DFT results

YbMg2Bi2 (space group P-3m1), -1.2% biaxial strain in the (0001) plane by PBE -> volume per atom 29.6 Å^3/atom [lab value: unstrained YbMg2Bi2 (P-3m1): volume 29.57 Å³/atom (173 K, diffraction)]
tetragonal Sr2TiZrO6 (space group P4/mcc) by PBEsol -> unit-cell parameter a 5.597 Å, lattice constant c 8.136 Å, crystal density 5.346 g/cm³, average nearest-neighbor distance ⟨dNN⟩ 2.103 Å
rhombohedral AgBiAsI (space group R3m) by LDA (remark: doubtful) -> C44 11.30 GPa, Poisson's ratio (Hill) 0.382, aggregate compressional wave velocity VP 2.872 km/s, transverse elastic wave velocity in the polycrystal 1.255 km/s, θD from the mean sound velocity 141.0 K
ScAlP2 (space group P3m1) by MS2 -> effective mass of electrons 0.82 mₑ